- TiMoN2 [Pmm2], neutral Mo-on-Ti antisite, 32-atom cell: r²SCAN electronic density of states near the Fermi level (within about 0.4 eV) 0.177 states/eV per atom
- rock salt RbBr(110) surface, 12.1 Å film: PBEsol IP 5.46 eV
- HfZrSiO6 [P1]: PBEsol (remark: doubtful) directional harmonic mean hole mass ⟨1/m_h*⟩⁻¹ 3.722 mₑ
- InS(010) surface [Pnnm, No. 58], 5.3 Å film: PBE work function Φ 4.72 eV
- In₂Ga₄AsSb₅ [Pm, No. 6]: r²SCAN electronic density of states near the Fermi level (within about 0.4 eV) 0.048 states/eV per atom
- W₃Mo₂N₅ [Cm, No. 8]: PBEsol electronic density of states near the Fermi level (within about 0.4 eV) 0.517 states/eV per atom
- TiTaRu₂(110) surface [P4/mmm, No. 123], 8.7 Å film: r²SCAN (remark: doubtful: it includes the strain energy of another functional's geometry) surface energy per unit area 2.38 J/m^2
- YAlSi [Cmcm], (100) surface, 6.0 Å film: AM05 electronic density of states near the Fermi level (within about 0.2 eV) 0.442 states/eV per atom
- Co(111) surface [Fm3̄m, No. 225], 4.0 Å film: PBE magnetization M 1.65 μB/atom
- Sb₂S₃ [R3̄m, No. 166]: r²SCAN+D4 computed minimum direct band gap 0.352 eV [experimental value: Sb2S3 (Pnma): smallest direct gap 1.72 eV (single crystal, optical absorption)]
- InGa₂AsSb₂ [P3m1, No. 156], neutral As on the Ga site (As_Ga) (next to 4 Sb), 24-atom cell, from the pure elements: PET-MAD-S 1.6 (machine-learned potential) formation energy 1.53 eV
- LiCuHBr(112̄0) surface [R3m, No. 160], 3.8 Å film: PET-OMat-S (machine-learned potential) surface energy per unit area 0.07 J/m^2
- YSc₃HfZrO₁₀ [Cm, No. 8]: r²SCAN computed electronic band gap 5.02 eV
- HfSSe [P3m1, No. 156]: r²SCAN computed electronic band gap 0.87 eV
- Hf₂ZrS₆, neutral Hf-site vacancy (V_Hf) in a sheet, 36-atom cell: HSEsol (remark: doubtful: the cell's symmetry or starting geometry may have kept it from a lower structure) computed width of the largest electronic gap close to E_F 0.983 eV, computed energy of the lowest unoccupied state relative to the highest occupied state 0.000 eV, M_tot per cell 4 μB, largest atomic spin magnetic moment 0.357 μB
- LaMn₂Si₂(101) surface [I4/mmm, No. 139], 3.7 Å film: PBE (remark: doubtful: it includes the strain energy of another functional's geometry) surface energy per unit area 1.82 J/m^2
- Ti₂Cu(001) surface [I4/mmm, No. 139], 15.9 Å film: PBEsol work function Φ 4.06 eV
- MnCo [P-6m2], (11-20) surface, 4.9 Å film: PBE (remark: doubtful) electronic density of states near the Fermi level (within about 0.2 eV) 1.990 states/eV per atom
- Ti4CN3 [R-3m], O substituting for N (site 2 of 2), 8.33% O: WC electronic density of states near the Fermi level (within about 0.4 eV) 0.372 states/eV per atom
- CoAuSi₂ [Pmn2₁, No. 31]: PBE V/N 14.3 Å³/atom
- Sr₂TiNbO₆ [P4/mmm, No. 123], Ti-site Pb (Pb_Ti), 1 in 4: PBEsol (remark: doubtful: the cell's symmetry or starting geometry may have kept it from a lower structure) ΔE_sub 8.66 eV
- TiSi [Cmmm, No. 65]: PBE electronic density of states near the Fermi level (within about 0.4 eV) 0.623 states/eV per atom
- Pt₂Bi₃Sb(0001) surface [R3̄, No. 148], 4.0 Å film: PBEsol surface energy per unit area 0.47 J/m^2
- WMoSi4 [C2/m], (100) surface, 3.9 Å film: PBE electronic density of states near the Fermi level (within about 0.2 eV) 1.130 states/eV per atom
- Cs₂HF [R3̄m, No. 166]: PBEsol+D3(BJ) (remark: doubtful) directional harmonic mean hole mass ⟨1/m_h*⟩⁻¹ 5.624 mₑ
- Sc₂Ta₂GaAs [F222, No. 22]: r²SCAN+D3(BJ) (remark: doubtful) electronic density of states near the Fermi level (within about 0.2 eV) 0.300 states/eV per atom
- NiFe [P-6m2], (11-20) surface, 7.4 Å film: LDA (remark: doubtful: it includes the strain energy of another functional's geometry) surface energy per unit area 3.02 J/m^2
- SrCuP [P63/mmc], (11-20) surface, 6.2 Å film: PBE mean NN distance 2.533 Å, slab thickness d between the centres of the outermost atoms 4.238 Å, minimum interatomic distance 2.263 Å
- fluorite-type NbH2 [Fm-3m], neutral H vacancy, 48-atom cell, Nb-rich: LDA (remark: doubtful: it includes the strain energy of another functional's geometry) formation energy 0.09 eV
- zinc blende InP(110) surface, 4.2 Å film: PBEsol EA 3.68 eV [experimental value: electron affinity 4.4 eV ((110) face, derived from the photoelectric threshold)]
- Ga3N2As [Imm2], (100) surface, 3.4 Å film: LDA EA 3.30 eV
- ZnF₂ [P6₂22, No. 180]: PBE+D3(BJ) directional harmonic mean hole mass ⟨1/m_h*⟩⁻¹ 2.083 mₑ